Simulation summary

Crystal	Space group	System	Theory	Remark	Result	experiment
ordered Rb0.5K0.5H2N	Pm, No. 6	uniaxial strain ε = -1.5% along [100]	PBEsol	-	conduction-band effective mass 0.40 m0	-
ordered WReS3.5Se0.5	P3m1, No. 156	-	optB88-vdW	doubtful: it includes the strain energy of another functional's geometry	ΔHf -0.64 eV per atom	-
CdSn3O4	P4mm, No. 99	constrained to the ZnSn3O4 lattice	rev-vdW-DF2	-	avg. NN distance rNN 2.218 angstrom; mean bond length between the Cd site and its 4 nearest neighbours 2.204 angstrom	-
K2PdCl4 (potassium tetrachloropalladate(II))	P4/mmm, No. 123	-	rev-vdW-DF2	-	theoretical lowest direct band-gap energy E_dir 1.273 eV	optical gap = 1.83 eV (single crystal, 8 K, optical absorption)
NiO (nickel oxide)	R-3m, No. 166	-	vdW-DF	-	net magnetization 0.00 μB/atom	-
LiGaVS4	Imma	+3% biaxial strain in the (100) plane, other dimensions held	PBEsol	doubtful	strain energy 14.30 meV atom⁻¹	-
Ta3SiC4	P-43m, No. 215	-	MS2	-	mean density of states in a window of roughly ±0.2 eV centred on EF 0.530 states/eV per atom	-
TaWAl6	P-6m2, No. 187	-	PET-MAD-S 1.6 (machine-learned potential)	-	ΔHf -0.10 eV per atom	-
BAl5N5P	P3m1, No. 156	-	LDA	-	orientationally averaged effective hole mass (harmonic average) 0.398 m0	-
anatase titanium dioxide	I4_1/amd, No. 141	pressure: 6 GPa	HSE03	-	theoretical energy gap 3.32 eV	TiO2 (anatase, I41/amd) at ambient pressure: band gap = 3.2 eV
PtTe2 (platinum ditelluride)	P-3m1, No. 164	uniaxial strain ε = +3% along [0001]	rev-vdW-DF2	-	V/N 25.6 A^3/atom	unstrained PtTe2 (P-3m1): volume = 24.43 Å³/atom (diffraction)
Sr2HfRuO6	P4/mmm, No. 123	under biaxial strain of -1.5% in the (110) plane	PBE	-	net magnetization 0.20 μB/atom	-